## tetragonal AlLaCaO4 [I4mm, tetragonal], +2% equibiaxial strain in (110)
GGA-PBE results
average volume per atom: 12.7 Å3/atom

## hexagonal Hg2La [P6/mmm, hexagonal], -1% equibiaxial strain in (0001)
GGA-PBE results
remark: without LO-TO splitting
highest phonon wavenumber at q = 0 (without LO–TO splitting): 115 cm-1

## orthorhombic HfAl2SrO6 [Imm2, orthorhombic], pressure: 3 GPa
PET-OMat-S (machine-learned potential) results
average volume per atom: 10.4 Å3/atom

## hexagonal Fe2SeTe [P-6m2, hexagonal], uniaxially strained by +1.5% along [1-100]
GGA-PBEsol results
average volume per atom: 16.2 Å3/atom

## tetragonal Rb2PtCl4 (rubidium tetrachloroplatinate) [P4/mmm, tetragonal]
GGA-PBEsol results
VRH shear modulus G: 7.61 GPa
E_Hill: 19.07 GPa
C11: 24.14 GPa
C12: 5.17 GPa
C13: 8.65 GPa

## MgNi2O3 [P-3m1]
GGA-PBEsol results
C44: 102.6 GPa
maximum local spin moment: 1.559 μ_B
polycrystalline Poisson's ratio ν (Hill average): 0.294
longitudinal sound speed in the polycrystalline material: 7.465 km s⁻¹
transverse wave speed c_T in a polycrystalline solid: 4.033 km s⁻¹
Debye temperature derived from elastic moduli: 642.8 K

## cubic Si7Ge [P-43m, cubic], -2.4% equibiaxial strain in (001)
Tersoff (force field) results
average volume per atom: 19.8 Å3/atom

## tetragonal Al2Rh [P4/mmm, tetragonal]
GGA-PBEsol results
average volume per atom: 16.6 Å3/atom

## rhombohedral MnCaSSe [R3m, rhombohedral]
GGA-PBEsol results
remark: not the ground state
magnetic moment per atom: 1.25 μB per atom

## AuCu3Sn4 [Pmma], -2% biaxial strain in the (001) plane
GGA-PBEsol results
average volume per atom: 19.2 Å3/atom

## trigonal ZnCdMgSe3 [P3m1, trigonal]
r2SCAN meta-GGA results
CBM effective mass: 0.15 m0

## PbSi7C8 [Pm]
r2SCAN meta-GGA results
mean distance d_avg of the 4 nearest atoms from the Pb site: 2.149 Å

## orthorhombic TaBiPb2O6 [Pmm2, orthorhombic]
r2SCAN+rVV10 results
CBM effective mass: 0.54 m0

## Cu2TaNbO6 [R3]
GGA-PBE results
mass density: 7.289 g/cm^3
average nearest-neighbor distance ⟨d_NN⟩: 1.985 Å
a-axis lattice constant: 5.225 Å
lattice parameter c: 14.37 Å
mean distance d_avg of the 6 nearest atoms from the Cu site: 2.448 Å

## tetragonal In4Cu [I4/mmm, tetragonal]
GGA-PBE results
a-axis lattice constant: 3.302 Å
lattice parameter c: 21.65 Å
mass density: 7.356 g/cm^3
average nearest-neighbor distance ⟨d_NN⟩: 3.045 Å
shortest Cu–neighbor distance in the first coordination shell: 2.874 Å
maximum first-shell bond length around copper: 2.874 Å

## trigonal ReMoS3Te [P3m1, trigonal], pressure: 0.5 GPa
PBE+D3(BJ) results
a-axis lattice constant: 3.279 Å
lattice parameter c: 12.14 Å
mass density: 7.433 g/cm^3
average nearest-neighbor distance ⟨d_NN⟩: 2.449 Å
shortest Mo–neighbor distance in the first coordination shell: 2.406 Å
maximum first-shell bond length around molybdenum: 2.707 Å

## monoclinic TaTiSi4 [P21/m, monoclinic], -1% equibiaxial strain in (001)
DFT-LDA results
average volume per atom: 13.9 Å3/atom

## trigonal Mo2W2S7Se [P3m1, trigonal], (0001) biaxial strain, ε_∥ = +2%, ε_⊥ = 0
GFN1-xTB (tight binding) results
remark: doubtful: it relaxed to a cell whose proportions differ from the given one's by over 8%
hole effective mass (harmonic mean over directions): 0.737 m0
strain energy E_s: 9.018 meV/atom
average in-plane stress (σ_xx + σ_yy)/2 (tensile > 0): 3.958 GPa

## Sc5In3N8 [Pmm2]
GGA-PBE results
remark: without LO-TO splitting
highest phonon wavenumber at q = 0 (without LO–TO splitting): 585 cm-1

## nitratine (sodium nitrate) [R-3c, rhombohedral], pressure: 4 GPa
r2SCAN meta-GGA results
average volume per atom: 11.0 Å3/atom
experiment: NaNO3 (R-3c) at ambient pressure: volume = 12.69 Å³/atom (diffraction)

## tetragonal Ga2PSb [P-4m2, tetragonal], +1% equibiaxial strain in (001)
GGA-PBEsol results
strain energy E_s: 1.449 meV/atom
average in-plane stress (σ_xx + σ_yy)/2 (tensile > 0): 1.042 GPa

## Heusler Ni2MnSn [Fm-3m], +0.8% biaxial strain in the (111) plane
DFT-LDA results
magnetic moment per atom: 0.93 μB per atom
experiment: unstrained Ni2MnSn (L21, Fm-3m): saturation moment per atom = 1.01 μB

## hexagonal AuNaAs [P63/mmc, hexagonal]
r2SCAN meta-GGA results
formation energy from the elements: -0.36 eV atom⁻¹

## V6Ni16As7 [Fm-3m]
GGA-PBE results
magnetic moment per atom: 0.36 μB per atom

## monoclinic Co2PtSnO4 [C2/m, monoclinic], +0.8% equibiaxial strain in (001)
GGA-PBEsol results
a-axis lattice constant: 12.56 Å
b: 2.922 Å
lattice parameter c: 4.793 Å
mass density: 9.445 g/cm^3
average nearest-neighbor distance ⟨d_NN⟩: 1.949 Å
shortest Co–neighbor distance in the first coordination shell: 1.873 Å

## tetragonal MgCr2O4 (magnesium chromite) [I41/amd, tetragonal], +2% equibiaxial strain in (001)
r2SCAN meta-GGA results
CBM effective mass: 0.92 m0

## rhombohedral GaInCd3O6 [R3m, rhombohedral], pressure: 10 GPa
GGA-PBE results
computed energy gap: 0.00 eV

## PbZn4S5 [I-4m2]
DFT-LDA results
remark: without LO-TO splitting
highest phonon wavenumber at q = 0 (without LO–TO splitting): 335 cm-1

## ZnIn2S4 (zinc indium sulfide), free-standing 2D crystal
HSE06+D3(BJ) results
computed energy gap: 0.18 eV

## trigonal MoCrN2 [P3m1, trigonal], uniaxially strained by -2% along [1-100]
GGA-PBE results
electronic density of states near the Fermi level (within about 0.4 eV): 0.540 states/eV per atom
strain energy E_s: 5.273 meV/atom
σ (uniaxial, tension positive): -9.450 GPa

## tetragonal PtH4 [I41md, tetragonal], (001) biaxial strain, ε_∥ = +2%, ε_⊥ = 0
GGA-PBEsol results
remark: without LO-TO splitting
highest phonon wavenumber at q = 0 (without LO–TO splitting): 2289 cm-1

## orthorhombic Zn3CdO4 [Amm2, orthorhombic]
GW (G0W0@PBE) results
computed energy gap: 1.15 eV
experiment: Zn3CdO4 (alloy, P63mc): band gap = 2.46 eV (film, near-band-edge luminescence)